PBEsol run on FeCoNi in Imm2, on the lattice of FeCoPt finished: net spin moment = 1.7 μB per atom; vs experiment: unstrained Fe0.333Co0.333Ni0.333 (alloy, Fm-3m): saturation moment per atom = 1.702 μB (5 K, SQUID magnetometry)
PW91 run on RuFeZn2 in P4/mmm, under 6 GPa (remark: doubtful) finished: net spin moment = 0.8 μB per atom
PBE run on VZrS4 in P2/m finished: net spin moment = 0.2 μB per atom
PBEsol run on TiVO4 in I-4m2, +1% (110) biaxial strain finished: net spin moment = 0.2 μB per atom
WC run on Ce3In in Pm-3m finished: net spin moment = 0.5 μB per atom
rev-vdW-DF2 run on MnPTe3 in C2 finished: net spin moment = 0.0 μB per atom
WC run on magnesium ferrite in I41/amd finished: net spin moment = 0.0 μB per atom; vs experiment: MgFe2O4 (spinel, Fd-3m): saturation moment per atom = 0.157 μB (extrapolated to 0 K)
PBEsol run on Ni5Au2 in C2/m, -2% (001) biaxial strain finished: net spin moment = 0.4 μB per atom
PBE+U run on K2Cr2Al2O7 in P-3m1 finished: net spin moment = 0.0 μB per atom
AM05 run on NaTiNBr in R3m, +3% (0001) biaxial strain finished: net spin moment = 0.2 μB per atom
revPBE run on NbVO4 in I41md finished: net spin moment = 0.3 μB per atom
PBE+D3(BJ) run on ScVAs2I2 in Cm finished: net spin moment = 0.3 μB per atom
PBEsol run on Cr2SSe in P3m1 finished: net spin moment = 2.0 μB per atom
PBE+U run on K2InFeF6 in Fm-3m finished: net spin moment = 0.0 μB per atom
optB86b-vdW run on manganese copper nitride in P-4m2 finished: net spin moment = 0.0 μB per atom
PBEsol run on Fe3Co2Ni in P4/mmm finished: net spin moment = 2.1 μB per atom
BLYP run on FeCoPdNi in Pmmm, +3% [010] uniaxial strain finished: net spin moment = 1.4 μB per atom; vs experiment: unstrained FeCoPdNi (alloy, Fm-3m): saturation moment per atom = 1.453 μB (50 K, isothermal magnetization)
revPBE run on Co2CuAl2 in I4/mmm finished: net spin moment = 0.5 μB per atom
r²SCAN run on WVSe2Te2 in P3m1 finished: net spin moment = 0.2 μB per atom
r²SCAN run on Ba2RuTaO6 in P4/mmm finished: net spin moment = 0.1 μB per atom
LDA run on Fe3NiO in Pm-3m finished: net spin moment = 1.4 μB per atom
WC run on B2 CoFe, +3% [111] uniaxial strain finished: net spin moment = 2.2 μB per atom; vs experiment: unstrained CoFe (Pm-3m): saturation moment per atom = 2.4 μB (nearly complete atomic order)
RPBE run on HgMnS2 in Cm, -0.8% (001) biaxial strain finished: net spin moment = 0.0 μB per atom
PBE run on G-phase Ti6Co16Si7 finished: net spin moment = 0.0 μB per atom
r²SCAN run on dichromium pentafluoride in C2/c finished: net spin moment = 1.0 μB per atom
r²SCAN run on Nb2CrO6 in P42/mnm finished: net spin moment = 0.4 μB per atom
LDA run on Co3InN in Pm-3m, spins ferromagnetic finished: net spin moment = 0.5 μB per atom
PBE run on BiRuO3 in R3m finished: net spin moment = 0.2 μB per atom
PBE run on FeCoSn2 in P2/m finished: net spin moment = 0.4 μB per atom
LDA (VWN) run on rock salt neodymium monosulfide finished: net spin moment = 1.8 μB per atom
TPSS run on Sr2ZrRuO6 in I4/m finished: net spin moment = 0.2 μB per atom
PBE+U run on Ba6VMn3O14 in Amm2 finished: net spin moment = 0.4 μB per atom